DFT results

We ran PET-MAD-S 1.6+D3(BJ) (machine-learned potential) on triclinic C8H10N2O6 (P1, #1) and found that its average volume per atom is 9.0 Å³ per atom. As measured, it has a volume of 9.63 Å³/atom (293 K, diffraction).
We ran DFT-r2SCAN on RuIr6Ni (P4/mmm) and found that its average volume per atom is 13.7 Å³ per atom.
When hexagonal Hf4AlC2As (P-6m2, #187) is calculated with DFT-r2SCAN, the average volume per atom is 16.1 Å³ per atom.
We ran DFT-HSE06 on YCuSnS3 (P21/m) and found that its average volume per atom is 22.1 Å³ per atom.
When cubic V7Rh (Im-3m, #229) is calculated with BEEF-vdW, the average volume per atom is 13.4 Å³ per atom.
When tetragonal iron(III) antimonate (FeSbO4) (I41md, #109) (-1.2% biaxial strain in the (001) plane) is calculated with DFT-r2SCAN, the average volume per atom is 10.9 Å³ per atom.
We ran DFT-r2SCAN on monoclinic CdFe3N4 (Pc, #7) and found that its average volume per atom is 10.6 Å³ per atom.
We ran DFT-r2SCAN on rhombohedral CdZn4S2Se3 (R3m, #160) (+1.2% biaxial strain in the (0001) plane) and found that its average volume per atom is 23.0 Å³ per atom.
When W2Ru4IrPt (C2) (Amm2 order) is calculated with DFT-PBEsol, the average volume per atom is 14.1 Å³ per atom.
We ran SG4 on rhombohedral W4SO7 (R3, #146) and found that its average volume per atom is 10.7 Å³ per atom.
When YMn3Al9 (C2/m) is calculated with DFT-PBEsol, the average volume per atom is 14.8 Å³ per atom.
We ran vdW-DF-C09 on tetragonal Pt5CuP (P4/mmm, #123) and found that its average volume per atom is 14.8 Å³ per atom.